crystal, space group, case, theory, remark, result, expt.
cubic LaO6OsRa2, Fm-3m, -, PBEsol, -, cell volume per atom 16.0 Å3/atom, -
orthorhombic HfRh3Zr2, Immm, ε_biax = -1.5% in the (001) plane, r2SCAN, -, calculated E_gap 0.00 eV, -
tetragonal Co2FeIr2MnPb2, P-4m2, keeping the MnFeIr2Co2Ga2 lattice, PBEsol, -, magnetic moment per atom 1.17 μB/atom, -
monoclinic C7H5BrSe2, P21, -, rVV10, -, effective mass of electrons 2.08 m0, -
trigonal Co3Fe2, P3m1, uniaxial strain ε = -2% along [0001], PBEsol, -, mean transverse normal strain 0.508 %, -
Co5PtCu, I4mm, -, BEEF-vdW, -, magnetic moment per atom 1.22 μB/atom, -
orthorhombic B4V3, Immm, P = 6 GPa, PET-OMAD-S (machine-learned potential), -, cell volume per atom 8.2 Å3/atom, B4V3 (Immm) at ambient pressure: volume 8.52 Å³/atom (diffraction)
ScCl3, Pmmn, -, r2SCAN+D3(BJ), -, median photon energy of the optical transitions 7.758 eV, -
orthorhombic CoV11, Immm, uniaxial strain ε = -2.4% along [001], PET-OMat-S (machine-learned potential), -, cell volume per atom 13.1 Å3/atom, -
trigonal AgIn2Ni2, P3m1, -, r2SCAN, -, ΔEf -0.06 eV per atom, -
trigonal CdMgO6Zn4, P3, ε_biax = +1.5% in the (0001) plane, HSE06, -, cell volume per atom 12.8 Å3/atom, -
Ti2GaC MAX phase, P63/mmc, -, SevenNet-0 (machine-learned potential), -, cell volume per atom 13.8 Å3/atom, -
rhombohedral Bi2O6ScTi, R3, -, r2SCAN, "doubtful: a missing or small moment may come from starting with too little spin, or none", density of electronic states g(E) within roughly 0.2 eV on either side of the Fermi level 0.208 states/eV per atom, -
monoclinic Cl6GaIn, C2, -, PET-OMat-S+D3(BJ) (machine-learned potential), -, Voigt–Reuss–Hill shear modulus 8.85 GPa; polycrystalline Young's modulus (Hill) 22.67 GPa; Poisson's ratio νH in the Hill approximation 0.281, -
tetragonal O5V2, I4/mmm, keeping the Nb2O5 lattice, r2SCAN, -, calculated E_gap 0.00 eV, unstrained O5V2 (Pmmn): band gap 2.24 eV (single crystal)
rhombohedral Fe2Sb3, R-3c, +1.5% biaxial (0001) strain at constant perpendicular cell length, rVV10, "doubtful: the run may have ended in a false, metastable or unconverged electronic or spin state", "magnetocrystalline anisotropy energy (MAE, easy axis positive) 0.066 meV atom⁻¹; MCA energy density (+ easy axis, − easy plane) 0.506 MJ/m³", -